Q: What does r2SCAN meta-GGA give for CePmN<sub>2</sub> (#166) (remark: 4f moments left out; the magnetic order is undecided)?
A: The largest site-resolved magnetic moment is 0.48 μB, the μ<sub>0M</sub> is 0.00 T, the abs(P(E<sub>F</sub>)) is 0.00 % and the energy by which FM order is favored over the best competing order is -3 meV per magnetic atom.

Q: What does r2SCAN meta-GGA give for Ti15Ga5Sn4 (I4/mcm)?
A: The largest site-resolved magnetic moment is 0.77 μB, the μ<sub>0M</sub> is 0.00 T and the abs(P(E<sub>F</sub>)) is 0.00 %.

Q: What does r2SCAN+U give for CaNiGe<sub>2</sub>O<sub>6</sub> (#15)?
A: The largest site-resolved magnetic moment is 1.72 μB, the μ<sub>0M</sub> is 0.00 T and the energy by which FM order is favored over the best competing order is -3 meV per magnetic atom.
When CaNiGe2O6 (C2/c) is measured, the ordered moment is 2.09 μB (for Ni, 1.4 K, neutron powder diffraction).

Q: What does r2SCAN+rVV10 give for BiMnSbS<sub>4</sub> (#36)?
A: The largest site-resolved magnetic moment is 4.27 μB, the μ<sub>0M</sub> is 0.00 T and the energy by which FM order is favored over the best competing order is -16 meV per magnetic atom.

Task: estimate the r2SCAN meta-GGA result for ScMoO<sub>3</sub> (#62).
Answer: largest site-resolved magnetic moment 1.45 μB, μ<sub>0M</sub> 0.00 T and energy by which FM order is favored over the best competing order -139 meV per magnetic atom

Q: What does r2SCAN meta-GGA give for Mn<sub>4</sub>FeCo<sub>3</sub> (#71)?
A: The largest site-resolved magnetic moment is 3.27 μB, the μ<sub>0M</sub> is 0.00 T, the abs(P(E<sub>F</sub>)) is 0.00 % and the energy by which FM order is favored over the best competing order is -126 meV per magnetic atom.

Task: estimate the r2SCAN meta-GGA result for Sc<sub>6</sub>Co<sub>8</sub>Ni<sub>8</sub>Si<sub>7</sub> (#225) (remark: the magnetic order is undecided).
Answer: largest site-resolved magnetic moment 1.30 μB, μ<sub>0M</sub> 0.02 T, abs(P(E<sub>F</sub>)) 3 % and energy by which FM order is favored over the best competing order -22.9 meV per magnetic atom

Task: estimate the r2SCAN meta-GGA result for Co<sub>8</sub>Rh (#139).
Answer: largest site-resolved magnetic moment 2.01 μB, μ<sub>0M</sub> 1.83 T, abs(P(E<sub>F</sub>)) 61 % and energy by which FM order is favored over the best competing order 278 meV per magnetic atom

Task: estimate the r2SCAN+U result for ramsdellite MnO2 (Pnma).
Answer: largest site-resolved magnetic moment 2.59 μB, μ<sub>0M</sub> 0.00 T and energy by which FM order is favored over the best competing order -25 meV per magnetic atom
In experiments on MnO2 (rutile, P42/mnm), the ordered moment is 2.34 μB (for Mn, neutron scattering).

Q: What does r2SCAN+U give for CaNiFeO(PO<sub>4</sub>)<sub>2</sub> (#62) (remark: the magnetic order is undecided)?
A: The largest site-resolved magnetic moment is 3.38 μB, the μ<sub>0M</sub> is 0.28 T and the energy by which FM order is favored over the best competing order is -7 meV per magnetic atom.

Task: estimate the r2SCAN+rVV10 result for Ba39TcBi16O16 (I4/mmm).
Answer: largest site-resolved magnetic moment 2.42 μB, μ<sub>0M</sub> 0.00 T and energy by which FM order is favored over the best competing order -15 meV per magnetic atom

Task: estimate the r2SCAN meta-GGA result for La3SmNi4 (P3m1) (remark: 4f moments left out).
Answer: largest site-resolved magnetic moment 0.16 μB, μ<sub>0M</sub> 0.01 T, abs(P(E<sub>F</sub>)) 3 % and energy by which FM order is favored over the best competing order 7 meV per magnetic atom